Hf6Nb2WIn3 (space group Cmmm)
functional: HSE06
density of states within about 0.4 eV of the Fermi level: 0.560 states/eV per atom

CoLuPO (space group No. 129), -0.75% equibiaxial strain in (001)
functional: LDA
density of states within about 0.2 eV of the Fermi level: 0.387 states/eV per atom
spin polarisation near the Fermi level: 9.43 %
largest spin moment on one atom: 0.383 μB

MnCu8 intermetallic (space group No. 139), using the MnPt8 cell parameters
functional: MACE-MPA-0 (machine-learned potential)
lowest optical phonon at the zone centre (negative if imaginary): 76.72 cm⁻¹

KRb3Sr4As4 (potassium rubidium strontium arsenide) (space group No. 107)
functional: PET-OMat-S (machine-learned potential)
volume: 40.2 Å³ per atom

V3C2Si (space group No. 194), using the Ti3C2Si cell parameters
functional: r2SCAN
density of states within about 0.4 eV of the Fermi level: 0.823 states/eV per atom

C15 ZrCr2 (space group No. 227)
functional: PBEsol+DMFT
largest lasting moment of a d shell in the paramagnet: 0.194 μB
largest instantaneous moment of a d shell: 2.058 μB
mass enhancement of the quasiparticles: 1.240

Na2AgAuSe2 (space group P-6m2)
functional: MACE-MPA-0 (machine-learned potential)
lowest optical phonon at the zone centre (negative if imaginary): 26.98 cm⁻¹

Sn4PbGeS2Te4 (space group Cm)
functional: r2SCAN
remark: doubtful: this method may have relaxed the cell to another structure than the given one
energy of mixing from Sn2GeSTe2 and Sn2PbSTe2 in the P3m1 structure: -6.060 meV/atom

YNi3ZnAl intermetallic (space group No. 10)
functional: MACE-MPA-0 (machine-learned potential)
shear modulus (Hill average): 56.60 GPa
Young's modulus (Hill average): 145.1 GPa
Poisson's ratio (Hill average): 0.281
longitudinal speed of sound in a polycrystal: 5.291 km/s
transverse speed of sound in a polycrystal: 2.918 km/s
elastic Debye temperature: 393.6 K

TiNbMoZn intermetallic (space group No. 99)
functional: PBEsol
remark: without LO-TO splitting
top optical phonon: 274 cm⁻¹

InHgF3 (indium mercury fluoride) (space group No. 221)
functional: HSE06
density: 6.498 g/cm³
mean distance to the nearest neighbour: 2.472 Å
lattice constant a: 4.565 Å
mean distance from the Hg site to its 6 nearest neighbours: 2.283 Å

MgCN2 (space group No. 166), +0.75% equibiaxial strain in (0001)
functional: SevenNet-0 (machine-learned potential)
volume: 11.3 Å³ per atom

SrZn2AgGa (space group I4mm)
functional: optB88-vdW
density of states within about 0.2 eV of the Fermi level: 0.493 states/eV per atom

Ti3NbPd8 (space group Immm)
functional: r2SCAN+SOC
remark: doubtful: it includes the strain energy of another functional's geometry
energy of mixing from NbPd2 and TiPd2 in the I4/mmm structure: -8.385 meV/atom

La2Y2PSbBi2 (space group No. 10), -2.4% equibiaxial strain in (100)
functional: r2SCAN
lowest optical phonon at the zone centre (negative if imaginary): 55.16 cm⁻¹

Au4Al intermetallic (space group No. 65)
functional: GAM
energy of formation: -0.02 eV per atom

TaMoSSe3 (space group P3m1)
functional: PBEsol
remark: doubtful: it includes the strain energy of another functional's geometry
energy of formation: -0.80 eV per atom

Ga3In2Bi5 (space group I-4m2), +0.8% biaxial strain in the (100) plane
functional: PBEsol
volume: 34.5 Å³ per atom

CsKNaSb (cesium potassium sodium antimonide) (space group No. 164), -1.5% axial strain in the [11-20] direction
functional: LDA
energy relative to the unstrained cell: 0.770 meV/atom
uniaxial stress, positive in tension: -0.435 GPa

ordered PtSe0.5S0.5 (space group No. 69), -2.25% axial strain in the [100] direction
functional: LDA
remark: doubtful: the gap is so narrow that the bands may be crossed or inverted
calculated smallest direct gap: 0.103 eV

PdGeSe4 (space group No. 10)
functional: rVV10
remark: without LO-TO splitting
top optical phonon: 232 cm⁻¹

wurtzite GaP (space group No. 186)
functional: PBEsol
remark: without LO-TO splitting
top optical phonon: 368 cm⁻¹
lab value: GaP (zinc blende, F-43m): highest zone-centre phonon = 367 cm⁻¹ (Raman spectroscopy)

MgBeSn2As4 (magnesium beryllium tin arsenide) (space group No. 82)
functional: PET-OMAD-S (machine-learned potential)
shear modulus (Hill average): 26.12 GPa
Young's modulus (Hill average): 67.70 GPa
elastic constant C11: 75.69 GPa
elastic constant C12: 43.92 GPa
elastic constant C13: 43.82 GPa
elastic constant C33: 84.19 GPa

K2Mg2Si2O7 (space group P-31m), at 4.5 GPa
functional: LDA
remark: without LO-TO splitting
top optical phonon: 989 cm⁻¹